GGA-PBEsol run on Pt2NiAgCo8 (P2/m, No. 10), uniaxial [010] strain of +1% finished: density of states within about 0.4 eV of the Fermi level = 1.091 states/eV per atom, spin polarisation near the Fermi level = -64.38 %, largest spin moment on one atom = 1.770 μB, energy relative to the unstrained cell = 0.508 meV/atom, uniaxial stress, positive in tension = 1.316 GPa
GGA-PBEsol run on Sr2Pd3CdBi4 (P-4m2, No. 115) finished: theoretical band gap = 0.00 eV
r²SCAN run on SnFe3 (Pm-3m) finished: magnetic moment = 1.98 μB/atom [expt.: SnFe3 (P63/mmc): net moment 1.7 μB/atom (at 2 K, by SQUID magnetometry, on a single crystal)]
r²SCAN run on antifluorite dicalcium germanide finished: volume = 30.8 Å³/atom [expt.: Ca2Ge (P63mc): volume 31.39 Å³/atom (diffraction)]
HSE12 run on MnSn2TaO8 (Imm2, No. 44) finished: largest spin moment on one atom = 3.593 μB
EAM (force field) run on Co4Ni3Pd (P-6m2, No. 187) finished: volume = 11.6 Å³/atom
r²SCAN run on AuCu3Sn4 (P-3m1, No. 164), uniaxial [11-20] strain of -0.5% finished: mean transverse strain = 0.195 %
PBEsol+SOC run on WCo5 (Cmmm, No. 65) finished: density of states within about 0.2 eV of the Fermi level = 1.231 states/eV per atom, largest spin moment on one atom = 1.230 μB, largest orbital moment on one atom, in size = 0.069 μB
BEEF-vdW run on Zr2HgAl (Amm2, No. 38) finished: volume = 21.2 Å³/atom
HSE run on BaAg2GeS3Se (P2_1, No. 4), under biaxial strain of -2% in the (100) plane finished: volume = 24.6 Å³/atom
HSE06+D3 run on C6H6O4 (P2_1, No. 4) finished: theoretical smallest direct gap = 4.846 eV
r2SCAN-L run on CoNi5 (P4/mmm, No. 123), under biaxial strain of +1% in the (001) plane finished: density of states within about 0.2 eV of the Fermi level = 1.241 states/eV per atom, spin polarisation near the Fermi level = -75.67 %, largest spin moment on one atom = 1.743 μB
DD-PBE0 run on MgB2GeO6 (R-3, No. 148), under 4 GPa pressure finished: theoretical smallest direct gap = 8.347 eV, median energy of the optical transitions = 16.03 eV
r²SCAN run on Ag2ZnGa2S5 (Cm, No. 8) finished: lattice constant a = 20.08 Å, lattice constant b = 3.773 Å, lattice constant c = 5.807 Å, density = 4.579 g/cm³, mean distance to the nearest neighbour = 2.323 Å, β of the conventional cell = 106.8 °
mBEEF run on Hf3Rh2PdAl3 (P-62m), -2% biaxial strain in the (0001) plane finished: density of states within about 0.2 eV of the Fermi level = 0.454 states/eV per atom
LAK run on Ba2SH2 (I4/mmm) finished: onset of strong absorption (10 per μm) = 3.751 eV, reflectance at 589 nm = 13.98 %, refractive index at 589 nm = 2.195, extinction coefficient at 589 nm = 0.000, refractive index at 193 nm = 1.849, extinction coefficient at 193 nm = 1.610
r²SCAN run on PtCoO2 (R-3m), -3% uniaxial strain along [1-100], other dimensions held finished: density of states within about 0.2 eV of the Fermi level = 0.119 states/eV per atom, uniaxial stress, positive in tension = -12.73 GPa
GGA-PBEsol run on yttrium disulfide (P2_1/c, No. 14) finished: lowest optical phonon at the zone centre (negative if imaginary) = 90.54 cm⁻¹
GGA-PBEsol run on BaSrCrSnO6 (F-43m, No. 216), (001) biaxial strain, ε∥ = +3%, ε⊥ = 0 finished: magnetic moment = 0.20 μB/atom
r2SCAN+D3(BJ) run on K2UO4 (I4/mmm) finished: volume = 17.5 Å³/atom [expt.: volume 17.62 Å³/atom (diffraction)]
HSEsol run on Sr2MnO3 (C2/c, No. 15), under biaxial strain of +2% in the (001) plane (remark: not the ground state) finished: magnetic moment = 0.83 μB/atom
vdW-DF-C09 run on Sr3MgFe2O9 (P-3m1, No. 164) finished: magnetic moment = 0.00 μB/atom
HSE run on CaGe2O5 (P-1, No. 2), under biaxial strain of -1.5% in the (001) plane finished: theoretical smallest direct gap = 4.836 eV, energy relative to the unstrained cell = 4.804 meV/atom, mean in-plane stress, positive in tension = -4.244 GPa
r²SCAN run on Ta5Rh4Co (P4/mmm, No. 123) finished: density of states within about 0.2 eV of the Fermi level = 0.790 states/eV per atom